Computed values

B4 Mn1 [#14] was studied in r²SCAN+D4, where its shear modulus (isotropic average) equals 268 GPa, its polycrystalline elastic modulus E equals 613 GPa, its orientation-averaged Poisson's ratio equals 0.142, its elastic stiffness c11 equals 565 GPa, its elastic stiffness c12 equals 84.8 GPa and its elastic stiffness c13 equals 112 GPa.

Experiment gives Cr2 O3 (R-3c) a shear modulus of 123.2 GPa (α-Al2O3 type (trigonal), single crystal, 293 K, Hill average, ultrasonic pulse), a Young's modulus of 276 GPa (possibly elevated), a Poisson's ratio of 0.276 (α-Al2O3 type (trigonal), single crystal, 293 K, Hill average, ultrasonic pulse), a C11 of 374 GPa (eskolaite, 298 K), a C12 of 148 GPa (eskolaite, 298 K) and a C13 of 175 GPa (single crystal). Cr2 O3 [#167] was studied in HSE, where its shear modulus (isotropic average) equals 126 GPa, its polycrystalline elastic modulus E equals 323 GPa, its orientation-averaged Poisson's ratio equals 0.275, its elastic stiffness c11 equals 385 GPa, its elastic stiffness c12 equals 156 GPa and its elastic stiffness c13 equals 175 GPa.

tetragonal zircon BiVO₄ [#141] was studied in r²SCAN, where its shear modulus (isotropic average) equals 38.6 GPa, its polycrystalline elastic modulus E equals 105 GPa, its orientation-averaged Poisson's ratio equals 0.359, its elastic stiffness c11 equals 205 GPa, its elastic stiffness c12 equals 45.6 GPa and its elastic stiffness c13 equals 90.6 GPa.

In the lab, CsPbBr3 (Pnma) shows a Young's modulus of 15.8 GPa. Within BEEF-vdW, orthorhombic CsPbBr₃ [#62] is found to have a shear modulus (isotropic average) of 6.32 GPa, a polycrystalline elastic modulus E of 16.8 GPa, an orientation-averaged Poisson's ratio of 0.330, an elastic stiffness c11 of 25.0 GPa, an elastic stiffness c12 of 10.5 GPa and an elastic stiffness c13 of 15.4 GPa.

Within revTPSS, As1 Ce1 Rh1 [#62] is found to have a shear modulus (isotropic average) of 46.1 GPa, a polycrystalline elastic modulus E of 122 GPa, an orientation-averaged Poisson's ratio of 0.329, an elastic stiffness c11 of 109 GPa, an elastic stiffness c12 of 77.9 GPa and an elastic stiffness c13 of 101 GPa.

As measured, CaWO4 (I41/a) has a shear modulus of 37.23 GPa (tetragonal, 293 K, Hill average of measured adiabatic single-crystal elastic constants), a Young's modulus of 96 GPa, a Poisson's ratio of 0.293 (tetragonal, 295 K, Hill average of single-crystal elastic constants), a C11 of 146 GPa (tetragonal, single crystal, 298 K), a C12 of 65.9 GPa (4.2 K, ultrasound velocities) and a C13 of 50.4 GPa (single crystal, 293 K). CaWO4 [I41/a] was studied in BEEF-vdW, where its shear modulus (isotropic average) equals 33.0 GPa, its polycrystalline elastic modulus E equals 85.0 GPa, its orientation-averaged Poisson's ratio equals 0.290, its elastic stiffness c11 equals 125 GPa, its elastic stiffness c12 equals 45.3 GPa and its elastic stiffness c13 equals 41.1 GPa.

Measurements on LiCoO2 (R-3m) find a shear modulus of 80 GPa (pulse-echo ultrasound), a Young's modulus of 198 GPa (pulse-echo ultrasound) and a Poisson's ratio of 0.24 (pulse-echo ultrasound). Within HSEsol, layered LiCoO₂ is found to have a shear modulus (isotropic average) of 110 GPa, a polycrystalline elastic modulus E of 273 GPa, an orientation-averaged Poisson's ratio of 0.243, an elastic stiffness c11 of 440 GPa, an elastic stiffness c12 of 117 GPa and an elastic stiffness c13 of 71.5 GPa.

As measured, SrO (Fm-3m) has a shear modulus of 58.7 GPa, a Young's modulus of 143 GPa (cubic, polycrystal, 293 K), a Poisson's ratio of 0.212 (300 K, Hill average of single-crystal elastic constants), a C11 of 160.1 GPa (cubic, single crystal, 300 K) and a C12 of 47 GPa. Within vdW-DF-cx, rock-salt SrO [Fm-3m] is found to have a shear modulus (isotropic average) of 59.6 GPa, a polycrystalline elastic modulus E of 147 GPa, an orientation-averaged Poisson's ratio of 0.236, an elastic stiffness c11 of 188 GPa, an elastic stiffness c12 of 45.8 GPa and an elastic stiffness c13 of 45.8 GPa.

cubic Hf₃N₄ was studied in rVV10, where its shear modulus (isotropic average) equals 108 GPa, its polycrystalline elastic modulus E equals 276 GPa, its orientation-averaged Poisson's ratio equals 0.272, its elastic stiffness c11 equals 371 GPa, its elastic stiffness c12 equals 117 GPa and its elastic stiffness c13 equals 117 GPa.

Within r²SCAN0, Ti₂InC MAX phase is found to have a shear modulus (isotropic average) of 117 GPa, a polycrystalline elastic modulus E of 280 GPa, an orientation-averaged Poisson's ratio of 0.193, an elastic stiffness c11 of 335 GPa, an elastic stiffness c12 of 83.8 GPa and an elastic stiffness c13 of 59.4 GPa.

Measurements on Fe3Al (Fm-3m) find a Young's modulus of 141 GPa (D03, 298 K), a C11 of 171 GPa (298 K) and a C12 of 131 GPa (298 K). D03 Fe₃Al was studied in GGA-PBEsol, where its shear modulus (isotropic average) equals 88.7 GPa, its polycrystalline elastic modulus E equals 231 GPa, its orientation-averaged Poisson's ratio equals 0.301, its elastic stiffness c11 equals 242 GPa, its elastic stiffness c12 equals 169 GPa and its elastic stiffness c13 equals 169 GPa.

Experiment gives Ti2SnC (P63/mmc) a shear modulus of 83.9 GPa, a Young's modulus of 207.4 GPa and a Poisson's ratio of 0.24. Within BEEF-vdW, Ti2SnC MAX phase [P63/mmc] is found to have a shear modulus (isotropic average) of 92.8 GPa, a polycrystalline elastic modulus E of 226 GPa, an orientation-averaged Poisson's ratio of 0.219, an elastic stiffness c11 of 257 GPa, an elastic stiffness c12 of 79.3 GPa and an elastic stiffness c13 of 69.5 GPa.

In the lab, KCoF3 (Pm-3m) shows a shear modulus of 36.92 GPa (perovskite, 298 K, Hill average of measured single-crystal constants, ultrasonic pulse) and a Poisson's ratio of 0.294 (perovskite, 298 K, Hill average of measured single-crystal constants, ultrasonic pulse). Within PBE+U, perovskite KCoF₃ [#221] is found to have a shear modulus (isotropic average) of 33.2 GPa, a polycrystalline elastic modulus E of 85.7 GPa, an orientation-averaged Poisson's ratio of 0.292, an elastic stiffness c11 of 121 GPa, an elastic stiffness c12 of 42.7 GPa and an elastic stiffness c13 of 42.7 GPa.

Measurements on SmAlO3 (Pnma) find a shear modulus of 123 GPa (perovskite, isotropic aggregate value). orthorhombic SmAlO₃ was studied in LAK, where its shear modulus (isotropic average) equals 124 GPa, its polycrystalline elastic modulus E equals 308 GPa, its orientation-averaged Poisson's ratio equals 0.239, its elastic stiffness c11 equals 321 GPa, its elastic stiffness c12 equals 106 GPa and its elastic stiffness c13 equals 107 GPa.

In experiments on Cr (Im-3m), the shear modulus is 117 GPa (bcc), the Young's modulus is 279 GPa (bcc), the Poisson's ratio is 0.21 (polycrystal, 295 K), the C11 is 350 GPa (bcc, single crystal, 298 K) and the C12 is 66 GPa (single crystal). Within HSE, bcc Cr is found to have a shear modulus (isotropic average) of 100 GPa, a polycrystalline elastic modulus E of 219 GPa, an orientation-averaged Poisson's ratio of 0.0897, an elastic stiffness c11 of 225 GPa, an elastic stiffness c12 of 21.0 GPa and an elastic stiffness c13 of 21.0 GPa.

In experiments on Sb (R-3m), the shear modulus is 20.7 GPa (A7), the Young's modulus is 77.47 GPa, the Poisson's ratio is 0.33 (rhombohedral, polycrystal, derived from measured elastic moduli), the C11 is 101.3 GPa (single crystal, 295 K), the C12 is 31.4 GPa (trigonal, single crystal, 298 K) and the C13 is 26.4 GPa (single crystal, ultrasonic pulse echo). rhombohedral Sb [#166] was studied in revPBE, where its shear modulus (isotropic average) equals 19.8 GPa, its polycrystalline elastic modulus E equals 48.2 GPa, its orientation-averaged Poisson's ratio equals 0.216, its elastic stiffness c11 equals 81.7 GPa, its elastic stiffness c12 equals 21.9 GPa and its elastic stiffness c13 equals 16.4 GPa.

In the lab, B2 C1 Lu1 Ni2 (I4/mmm) shows a C11 of 293.9 GPa (77 K, ultrasonic phase method) and a C12 of 163.4 GPa (77 K, ultrasonic phase method). Within AM05, B2 C1 Lu1 Ni2 [#139] is found to have a shear modulus (isotropic average) of 79.2 GPa, a polycrystalline elastic modulus E of 211 GPa, an orientation-averaged Poisson's ratio of 0.330, an elastic stiffness c11 of 296 GPa, an elastic stiffness c12 of 176 GPa and an elastic stiffness c13 of 148 GPa.

Within HSE, spinel ZnCr2S4 [Fd-3m] is found to have a shear modulus (isotropic average) of 46.8 GPa, a polycrystalline elastic modulus E of 121 GPa, an orientation-averaged Poisson's ratio of 0.289, an elastic stiffness c11 of 144 GPa, an elastic stiffness c12 of 71.6 GPa and an elastic stiffness c13 of 71.6 GPa.

In the lab, AgBr (Fm-3m) shows a shear modulus of 8.7 GPa (isotropic-solid value), a Young's modulus of 25.3 GPa, a Poisson's ratio of 0.401 (treated as isotropic solid), a C11 of 56.3 GPa (rock-salt, single crystal, 300 K) and a C12 of 33.8 GPa (single crystal, 293 K, ultrasonic). rock salt AgBr [#225] was studied in SCAN, where its shear modulus (isotropic average) equals 10.8 GPa, its polycrystalline elastic modulus E equals 30.0 GPa, its orientation-averaged Poisson's ratio equals 0.394, its elastic stiffness c11 equals 67.8 GPa, its elastic stiffness c12 equals 36.7 GPa and its elastic stiffness c13 equals 36.7 GPa.

In the lab, HfN (Fm-3m) shows a shear modulus of 141 GPa (isotropic average), a Young's modulus of 464 GPa (NaCl type), a Poisson's ratio of 0.25 (cubic), a C11 of 679 GPa (rock salt) and a C12 of 119 GPa (rock salt). Within LDA, B1 HfN is found to have a shear modulus (isotropic average) of 174 GPa, a polycrystalline elastic modulus E of 439 GPa, an orientation-averaged Poisson's ratio of 0.259, an elastic stiffness c11 of 677 GPa, an elastic stiffness c12 of 117 GPa and an elastic stiffness c13 of 117 GPa.

Measurements on Tc (P63/mmc) find a shear modulus of 123 GPa (hcp, polycrystal, 298 K), a Young's modulus of 322 GPa (hcp) and a Poisson's ratio of 0.309 (hcp, polycrystal, 298 K). hexagonal close-packed Tc was studied in MS2, where its shear modulus (isotropic average) equals 136 GPa, its polycrystalline elastic modulus E equals 359 GPa, its orientation-averaged Poisson's ratio equals 0.317, its elastic stiffness c11 equals 523 GPa, its elastic stiffness c12 equals 260 GPa and its elastic stiffness c13 equals 196 GPa.

B3 Ca4 La1 O10 [#8] was studied in GGA-PBE, where its shear modulus (isotropic average) equals 38.2 GPa, its polycrystalline elastic modulus E equals 101 GPa, its orientation-averaged Poisson's ratio equals 0.318, its elastic stiffness c11 equals 147 GPa, its elastic stiffness c12 equals 60.0 GPa and its elastic stiffness c13 equals 72.7 GPa.

As measured, Al2O3 (R-3c) has a shear modulus of 162 GPa (α (corundum), ceramic, 99.9% pure), a Young's modulus of 380 GPa (FP fiber), a Poisson's ratio of 0.25 (dense ceramic), a C11 of 495 GPa (sapphire, 293 K), a C12 of 164 GPa (corundum, single crystal, 293 K, ultrasonic) and a C13 of 111 GPa (corundum, single crystal, 293 K, ultrasonic). sapphire (Al₂O₃) was studied in r²SCANh, where its shear modulus (isotropic average) equals 169 GPa, its polycrystalline elastic modulus E equals 418 GPa, its orientation-averaged Poisson's ratio equals 0.235, its elastic stiffness c11 equals 513 GPa, its elastic stiffness c12 equals 168 GPa and its elastic stiffness c13 equals 123 GPa.

Within revPBE, crednerite CuMnO₂ is found to have a shear modulus (isotropic average) of 37.1 GPa, a polycrystalline elastic modulus E of 97.4 GPa, an orientation-averaged Poisson's ratio of 0.314, an elastic stiffness c11 of 73.0 GPa, an elastic stiffness c12 of 41.3 GPa and an elastic stiffness c13 of 51.7 GPa.